We ran PBE0@PBE on a freestanding sheet of 1T-hafnium disulfide (2L) and found that its computed smallest direct gap is 3.768 eV. We ran DFT (LDA) on ordered InSe0.5S0.5 [R3m, No. 160] and found that its computed smallest direct gap is 0.413 eV. We ran revTPSS on a freestanding sheet of ordered GaTe0.5Se0.5 [P6_3mc, No. 186] (2L) and found that its computed smallest direct gap is 1.114 eV. As measured, GaTe0.5Se0.5 (alloy, monoclinic, C2/m) has a band gap of 1.8 eV (nanostructure, photoluminescence). When a sheet of Ge4H (with F for the outermost H) is calculated with LAK, the computed smallest direct gap is 0.735 eV. When a freestanding sheet of ordered Mg0.5Cd0.5Cl2 [C2/m, No. 12] (1-layer slab) is calculated with PBE+D3(BJ), the computed smallest direct gap is 4.232 eV. We ran rev-vdW-DF2 on a freestanding sheet of rucklidgeite (PbBi2Te4) (2L) and found that its computed smallest direct gap is 0.581 eV. When a sheet of NbS2Br2 [P-1] (2 layers) is calculated with HSE06@PBE, the computed smallest direct gap is 2.478 eV. We ran DFT-PBEsol on the In3PSb2 (11-20) surface [P3m1, No. 156] (4.5 Å thick layer) and found that its computed smallest direct gap is 1.483 eV. We ran hybrid DFT (HSE06) on the Sc2TiSiO7 (010) surface [Cm, No. 8] (13.0 Å thick layer) and found that its computed smallest direct gap is 5.596 eV. We ran DFT-PBEsol on the orthorhombic zinc silicon nitride (010) surface [Pna2_1, No. 33] (9.4 Å thick layer) and found that its computed smallest direct gap is 2.709 eV. When β-tin nitride [P6_3/m, No. 176] is calculated with DFT-PBEsol (remark: doubtful: the gap is so narrow that the bands may be crossed or inverted), the computed smallest direct gap is 0.124 eV. In experiments on Sn3N4 (Fd-3m), the band gap is 1.6 eV (powder, soft X-ray absorption and emission spectroscopy). We ran HSE06@PBE on Ga4AlPAs4 [Cm] and found that its computed smallest direct gap is 1.814 eV. We ran hybrid DFT (HSE06) on the wurtzite magnesium oxide (10-10) surface (14.3 Å thick layer) and found that its computed smallest direct gap is 4.509 eV. In the lab, bulk MgO (magnesia, Fm-3m) shows a band gap of 7.8 eV. We ran r2SCAN+D3(BJ) on In3Se2S [Cm, No. 8] and found that its computed smallest direct gap is 0.974 eV. We ran hybrid DFT (HSE06) on the scheelite thorium germanate (001) surface (11.5 Å thick layer) and found that its computed smallest direct gap is 5.596 eV. When the (010) surface of SnGe4Se2Te3 [Cm] (4.1 Å film) is calculated with DFT-PBEsol (remark: doubtful), the computed smallest direct gap is 0.664 eV. When the (110) surface of chalcopyrite CuInSe2 [I-42d] (4.1 Å film) is calculated with DFT (r2SCAN), the computed smallest direct gap is 1.403 eV. In experiments on bulk CuInSe2 (chalcopyrite, I-42d), the band gap is 0.98 eV. We ran HSE06@PBE on the cristobalite-type germanium dioxide (001) surface [P4_12_12, No. 92] (18.0 Å thick layer) and found that its computed smallest direct gap is 4.119 eV. When bulk GeO2 (rutile, P42/mnm) is measured, the band gap is 4.68 eV (10 K, optical absorption). When lead hafnate (PbHfO3) [Pnma, No. 62] is calculated with DFT-PBEsol, the computed smallest direct gap is 2.630 eV. Experimentally, PbHfO3 (perovskite, Pbam) has a band gap of 3.4 eV (optical measurement). When the 9R-zinc sulfide (11-20) surface (3.7 Å thick layer) is calculated with HSE06+D3(BJ), the computed smallest direct gap is 4.284 eV. Experimentally, bulk ZnS (sphalerite, F-43m) has a band gap of 3.6 eV (at Γ). We ran hybrid DFT (HSE06) on a freestanding sheet of Hf2TiS3Se3 [Cm, No. 8] (1-layer slab) and found that its computed smallest direct gap is 1.068 eV. When a (111)-oriented surface of diamond (carbon) (H-terminated 8.2 Å slab) is calculated with optB88-vdW (remark: doubtful), the computed smallest direct gap is 4.632 eV. Measurements on bulk C (diamond, Fd-3m) find a smallest direct gap of 7.3 eV. When the (0001) surface of rhombohedral LaOF [R-3m] (6.7 Å film) is calculated with HSE06@PBE, the computed smallest direct gap is 6.197 eV. When a (110)-oriented surface of thorite (thorium silicate) (10.1 Å thick layer) is calculated with DFT-PBEsol, the computed smallest direct gap is 4.239 eV. When a (001)-oriented surface of lithium niobate (LiNbO3) [C2/c, No. 15] (14.7 Å thick layer) is calculated with DFT-PBEsol, the computed smallest direct gap is 2.767 eV. Experiment gives bulk LiNbO3 (R3c) a smallest direct gap of 4.3 eV (single crystal, 298 K, direct transition). We ran HSEsol on the diamond cubic silicon (111) surface [Fd-3m, No. 227] (H-terminated 18.9 Å slab) and found that its computed smallest direct gap is 2.278 eV. In experiments on bulk Si (diamond, Fd-3m), the smallest direct gap is 3.4 eV (approximate). When the chalcopyrite cadmium silicon arsenide (110) surface (6.3 Å thick layer) is calculated with HSE06@PBE, the computed smallest direct gap is 1.005 eV. Experimentally, bulk CdSiAs2 (chalcopyrite, I-42d) has a band gap of 1.55 eV. When the ZnCd2Se2Te (11-20) surface [P3m1, No. 156] (4.4 Å thick layer) is calculated with HSE06@PBE, the computed smallest direct gap is 2.784 eV. We ran DFT (r2SCAN) on the 3C-gallium phosphide (110) surface (9.6 Å thick layer) and found that its computed smallest direct gap is 1.929 eV. As measured, bulk GaP (zincblende, F-43m) has a smallest direct gap of 2.78 eV (300 K, at zone centre). When the (11-20) surface of In2Ga2As3Sb [R3m] (8.5 Å film) is calculated with DFT-PBEsol, the computed smallest direct gap is 0.922 eV. We ran HSE03 on the (100) surface of Mg4CdS5 [I-4m2] (4.0 Å film) and found that its computed smallest direct gap is 3.715 eV. When the CuPt-type In0.5Al0.5P (11-20) surface (8.1 Å thick layer) is calculated with LAK, the computed smallest direct gap is 2.328 eV. Measurements on In0.5Al0.5P (zincblende random alloy, F-43m) find a smallest direct gap of 2.6 eV (film, low-temperature optical absorption).